Computed values

[PBEsol] rhombohedral ordered In0.5Al0.5Bi in R3m, No. 160, on the lattice of InAlSb2: single-crystal elastic constant C44 = 15.72 GPa, Poisson's ratio (Voigt–Reuss–Hill average) = 0.365, longitudinal sound velocity vl (polycrystalline) = 3.325 km/s, aggregate shear-wave velocity VS = 1.534 km/s, Debye temperature from elastic constants = 162.3 K
[PBE] trigonal Al3Pt2 in P-3m1, No. 164: atomic volume = 16.3 Å3/atom
[PBEsol] L10 PdZn in P4/mmm, +1.6% uniaxial strain along [001], other dimensions held: density of states within about 0.2 eV of the Fermi energy = 0.212 states/eV per atom, average vF = 11.48 10⁵ m/s, total energy per atom referenced to zero strain = 1.556 meV per atom, uniaxial stress (+ tensile, − compressive) = 3.042 GPa
[r2SCAN+rVV10] TlI in Fm-3m: atomic volume = 42.3 Å3/atom; vs lab value: TlI (Pm-3m): volume = 36.99 Å³/atom (diffraction)
[r²SCAN] tetragonal Hf3SrO6 in P4/mmm, No. 123 (remark: doubtful: it includes the strain energy of another functional's geometry): formation energy from the elements = -2.98 eV/atom
[PBE] orthorhombic ordered PdIn0.5Al1.5 in Fmm2, No. 42: density of states within about 0.2 eV of the Fermi energy = 0.403 states/eV per atom
[MACE-MPA-0 (machine-learned potential)] orthorhombic Ga3AsSb2 in Imm2, No. 44, +2.4% biaxial strain in the (001) plane: total energy per atom referenced to zero strain = 6.387 meV per atom, direction-averaged in-plane stress σip (positive for tension) = 1.503 GPa
[PET-OMat-S (machine-learned potential)] Pd2Ag7Cu3Sn4 in Pm (remark: without LO-TO splitting): maximum zone-center phonon frequency (no LO-TO splitting) = 170 cm⁻¹
[PBE] monoclinic Bi7As3 in Cm, No. 8, -2% biaxial strain in the (010) plane: total energy per atom referenced to zero strain = 5.457 meV per atom, direction-averaged in-plane stress σip (positive for tension) = -1.151 GPa
[r²SCAN] AlB2-type ZrB2 in P6/mmm, No. 191: atomic volume = 10.3 Å3/atom; vs lab value: volume = 10.18 Å³/atom (diffraction)
[PET-MAD-S 1.6 (machine-learned potential)] TaTi2VSi4 in Pmm2: atomic volume = 14.5 Å3/atom
[r²SCAN] cubic perovskite HfPbO3: theoretical lowest direct band-gap energy E_dir = 2.888 eV; vs lab value: HfPbO3 (perovskite, Pbam): band gap = 3.4 eV (optical measurement)